Simulation summary

Task: estimate the DFT-PBEsol result for LaCuGe (P-6m2) (+0.75% biaxial strain in the (0001) plane).
Answer: atomic volume 21.5 Å³ per atom

Task: estimate the MS-PBEl result for AlB2-type manganese diboride (remark: not the ground state).
Answer: atomic volume 7.5 Å³ per atom
In the lab, it shows a volume of 7.93 Å³/atom (diffraction).

Q: What does DFT-PBEsol give for Co2B3 (P6_3/mmc)?
A: The atomic volume is 7.9 Å³ per atom.

Task: estimate the GFN1-xTB (tight binding) result for ordered Si0.5Sn0.5 (I-4).
Answer: atomic volume 26.8 Å³ per atom

Task: estimate the PET-MAD-S 1.6 (machine-learned potential) result for ordered Ga0.875Al0.125As0.25Sb0.75 (R3m).
Answer: atomic volume 27.4 Å³ per atom

Q: What does DFT (r2SCAN) give for Ti3Fe4Ga (P4/mmm) (biaxial ε∥ = +4.5%, (001) plane)?
A: The atomic volume is 13.2 Å³ per atom.

Q: What does CHGNet 0.3.0 (machine-learned potential) give for palmierite-type strontium orthovanadate (biaxial ε∥ = -1.5%, (0001) plane)?
A: The atomic volume is 14.4 Å³ per atom.
Measurements on unstrained Sr3V2O8 (R-3m) find a volume of 14.10 Å³/atom (diffraction).

Q: What does PET-OMat-S (machine-learned potential) give for Mg2Ni8ZnAu (P-4m2)?
A: The atomic volume is 12.8 Å³ per atom.

Q: What does DFT (r2SCAN) give for TaW4Cr4 (I4/mmm) (biaxial ε∥ = -2%, (001) plane)?
A: The atomic volume is 13.9 Å³ per atom.

Q: What does PET-MAD-S 1.6 (machine-learned potential) give for ZrTi2MoN4 (R3m) (biaxial ε∥ = -1%, (0001) plane)?
A: The atomic volume is 10.2 Å³ per atom.

Task: estimate the PET-OMAD-S+D3(BJ) (machine-learned potential) result for tetrabromomethane (CBr4) (I-42m) (at a pressure of 2 GPa).
Answer: atomic volume 23.5 Å³ per atom
When CBr4 (C2/c) at ambient pressure is measured, the volume is 31.88 Å³/atom (diffraction).

Q: What does DFT-PBEsol give for ZrMnO4 (P21/c) (at 6 GPa)?
A: The atomic volume is 10.5 Å³ per atom.

Task: estimate the PET-MAD-S 1.6 (machine-learned potential) result for CuAu3Ag2In4Sn2 (C2).
Answer: atomic volume 22.2 Å³ per atom

Task: estimate the MACE-MPA-0 (machine-learned potential) result for U2Fe3Sn (P63/mmc).
Answer: atomic volume 16.6 Å³ per atom

Q: What does PET-OMat-S (machine-learned potential) give for stannite copper cadmium germanium selenide (biaxial ε∥ = +1%, (001) plane)?
A: The atomic volume is 24.0 Å³ per atom.

Task: estimate the PET-OMat-S (machine-learned potential) result for CrPt2In (P4/mmm).
Answer: atomic volume 16.5 Å³ per atom